Calculations on Cd4SSeTe2 [Amm2] with HSE yield a calculated widest gap near the Fermi level of 1.305 eV and a calculated gap between filled and empty levels of 1.305 eV. Calculations on Rb₅Cl₄I [I4/mmm, #139] with GGA-PBEsol yield an elastic constant C13 of 4.50 GPa, an elastic constant C33 of 35.14 GPa, an elastic constant C44 of 4.31 GPa, a Poisson's ratio (Hill average) of 0.283, a longitudinal speed of sound in a polycrystal of 2.833 km/s and a transverse speed of sound in a polycrystal of 1.557 km/s. With r²SCAN, we obtain for Va_{Ge}⁰ (next to 2 C) in Ge₃C₂ [Imm2, #44] (30-atom cell) a density of states within about 0.4 eV of the Fermi level of 0.140 states/eV per atom. Calculations on a sheet of ZrSe2I2 [C2/m] (1 layer) with HSE06+D3 yield an electron affinity of 4.19 eV. With LDA, we obtain for Va_{S}⁰ (site 1 of 3) in a sheet of Nb₂RhS₆ (45-atom cell, from the pure elements) (remark: doubtful: it includes the strain energy of another functional's geometry) a defect formation energy of 2.26 eV. Calculations on Ta5Ru3 [P4/mmm] with HISS yield a density of states within about 0.2 eV of the Fermi level of 0.661 states/eV per atom. With r²SCAN, we obtain for the (110) surface of Y2NiIn [P4/mmm] (12.0 Å film) a work function of 3.38 eV. Calculations on Sn_{Al} in Ta₂AlC MAX phase [P6₃/mmc, #194] (1 in 8) with r2SCAN+SOC yield a density of states within about 0.4 eV of the Fermi level of 0.327 states/eV per atom. With WC, we obtain for YCu₃O₄ [Pm3̄n, #223] a density of states within about 0.4 eV of the Fermi level of 0.388 states/eV per atom. With GGA-PBEsol, we obtain for Au_{Ga} in chalcopyrite copper thiogallate (12.5% Au) (remark: doubtful) a net spin moment of the cell of 0.478 μB and a largest spin moment on one atom of 0.038 μB. Calculations on InBiSe₂ [Cm, #8] with HSE yield a volume of 30.3 Å³ per atom. With r²SCAN, we obtain for Ca₂Pt₂In [C2/c, #15] a lattice constant a of 10.11 Å, a lattice constant b of 5.687 Å, a lattice constant c of 8.138 Å, a density of 8.589 g/cm³, a mean distance to the nearest neighbour of 2.803 Å and a β of the conventional cell of 104.6 °. Experimentally, it has a = 10.043, b = 5.689, c = 8.131 Å (X-ray powder and single-crystal diffraction, on the paper's own axes). With r2SCAN+rVV10, we obtain for the (100) Sr₃Au₂In₇ surface [C2/m, #12] (5.0 Å film) a density of states within about 0.2 eV of the Fermi level of 0.633 states/eV per atom. Calculations on a slab cut parallel to the (110) plane of MnPd₄Cu₄ (about 11 Å thick (on the ordered crystal's own axes), with Zn for the outermost Cu) with r²SCAN yield a net moment of 0.51 μB per atom. With PBEsol+DMFT, we obtain for NiAu₂ [I4/mmm, #139] a largest lasting moment of a d shell in the paramagnet of 0.363 μB, a largest instantaneous moment of a d shell of 1.005 μB and a mass enhancement of the quasiparticles of 2.176. Calculations on the (100) SrAu₂ZnGa surface [I4̄m2, #119] (10.7 Å film) with GGA-PBEsol yield a density of states within about 0.2 eV of the Fermi level of 0.545 states/eV per atom. Calculations on the (100) Na₂MgSnSe₄ surface [I4̄, #82] (13.8 Å film) with PET-OMAD-S (machine-learned potential) (remark: doubtful: the cells may differ in a second way, such as a distortion that only some of them made, so their differences needn't come from the stated change) yield a surface energy of 0.28 J/m². With r²SCAN, we obtain for MgHgS₂ [R3̄m, #166] a lattice constant a of 3.936 Å and a lattice constant c of 21.54 Å. Calculations on Va_{N}⁰ (site 2 of 3) in Hf₆Ta₂C₅N₃ [Pm, #6] (32-atom cell, from the pure elements) with r²SCAN yield a defect formation energy of 2.33 eV. With HSE, we obtain for Y2SSe2 [Immm] a lattice constant a of 3.972 Å, a lattice constant b of 5.656 Å, a lattice constant c of 12.38 Å, a density of 4.392 g/cm³, a mean distance to the nearest neighbour of 2.791 Å and a shortest distance between two atoms of 2.765 Å. Calculations on Ga_{Zn} (site 1 of 5) in MgZn₅SeTe₅ [P1, #1] (1 in 10) with r²SCAN yield a calculated widest gap near the Fermi level of 1.069 eV and a calculated gap between filled and empty levels of 0.000 eV. With r²SCAN, we obtain for the (110) Ti₃IrO surface [Cmcm, #63] (8.6 Å film) a mean distance to the nearest neighbour of 2.146 Å, a distance between the film's outermost nuclei of 7.635 Å and a shortest distance between two atoms of 2.002 Å. Calculations on Sc₄InAl [P6̄m2, #187] with HSE (remark: doubtful: it includes the strain energy of another functional's geometry) yield an energy of formation of -0.42 eV per atom. With LDA, we obtain for Va_{Al}⁰ (site 2 of 3) in Ni₂AgAl₃ [P3m1, #156] (24-atom cell, from the pure elements) (remark: doubtful: it includes the strain energy of another functional's geometry) a defect formation energy of 2.04 eV. Calculations on Te_{Ni}⁰ in NiTeO₂ [R3̄m, #166] (32-atom cell) with GGA-PBEsol (remark: doubtful) yield a net spin moment of the cell of 1.874 μB. With GGA-PBEsol, we obtain for Cd_{Mg} in ilmenite-type magnesium titanium trioxide (1 in 8) a calculated widest gap near the Fermi level of 3.367 eV and a calculated gap between filled and empty levels of 3.367 eV. Measurements on undoped MgTiO3 (geikielite, R-3) find a band gap of 3.7 eV. With mBEEF, we obtain for the (010) In₂TeMoO₈ surface [Cmmm, #65] (3.5 Å film) (remark: doubtful: it includes the strain energy of another functional's geometry) a surface energy of 0.69 J/m². With GGA-PBEsol, we obtain for Cᵢ⁰ in Ta₂Nb₃C₂N₃ [P3m1, #156] (40-atom cell, from the pure elements) (remark: doubtful) a defect formation energy of 0.64 eV. With r²SCAN, we obtain for the (101) YAg₈ surface [I4/mmm, #139] (7.6 Å film) (remark: doubtful) a density of states within about 0.2 eV of the Fermi level of 0.490 states/eV per atom. Calculations on ZrVSi₂O₇ [C2, #5] with HSE yield a calculated widest gap near the Fermi level of 2.848 eV, a calculated gap between filled and empty levels of 2.848 eV and a largest spin moment on one atom of 2.665 μB. With r2SCANh+SOC, we obtain for a neutral S vacancy (site 4 of 8) in Sn3Pt2S8Se2 [P3m1] (60-atom cell) a calculated widest gap near the Fermi level of 0.744 eV and a calculated gap between filled and empty levels of 0.744 eV. Calculations on ScSnSbTe₄ [Cm, #8] with r2SCAN+rVV10 yield a mean electron mass of 0.27 electron masses.